1. CuIn2Te4 (I-4), -1% biaxial strain in the (100) plane: SCAN N(E) within ~0.2 eV of E<sub>F</sub> 0.496 states/eV per atom
2. orthorhombic In<sub>2</sub>Ga<sub>2</sub>AlN<sub>5</sub> (C222<sub>1</sub>), +1% axial strain in the [010] direction: PBE computed lowest direct bandgap 0.643 eV
3. tetragonal Cd<sub>2</sub>HgTe<sub>3</sub> (I-4m2), biaxially strained by -0.8% in the (001) plane: r2SCAN (remark: without LO-TO splitting) highest Γ-point phonon frequency 149 cm⁻¹
4. tetragonal BaTaPO<sub>2</sub> (P4/mmm): r2SCAN N(E) within ~0.2 eV of E<sub>F</sub> 0.160 states/eV per atom, Voigt–Reuss–Hill shear modulus 86.36 GPa, Hill-averaged Young's modulus 215.8 GPa, elastic constant C<sub>11</sub> 279.0 GPa, elastic constant C<sub>12</sub> 143.2 GPa, elastic constant C<sub>13</sub> 46.87 GPa
5. rock-salt NbC (Fm-3m), biaxially strained by +0.8% in the (001) plane: PET-MAD-S 1.6 (machine-learned potential) (remark: without LO-TO splitting) highest Γ-point phonon frequency 430 cm⁻¹ [lab value: unstrained NbC (Fm-3m): zone-centre TO phonon = 17 THz (zone-centre optical mode, TO and LO not distinguished)]
6. cubic LiCl (Pm-3m): GW (G0W0@PBEsol) computed lowest direct bandgap 7.354 eV [lab value: LiCl (Fm-3m): band gap = 9.4 eV]
7. hexagonal La<sub>8</sub>Te (P-62m), shear strain of +4.5% between the [11-20] and [1-100] directions: PBEsol ⟨d<sub>NN</sub>⟩ 3.361 Å, shortest Te nearest-neighbour distance 3.213 Å, d<sub>max</sub> from Te to its first coordination shell 3.828 Å
8. Y2Sc2AlN5 (R3m): WC (remark: doubtful: the gap is so narrow that the bands may be crossed or inverted) computed VBM–CBM gap 0.13 eV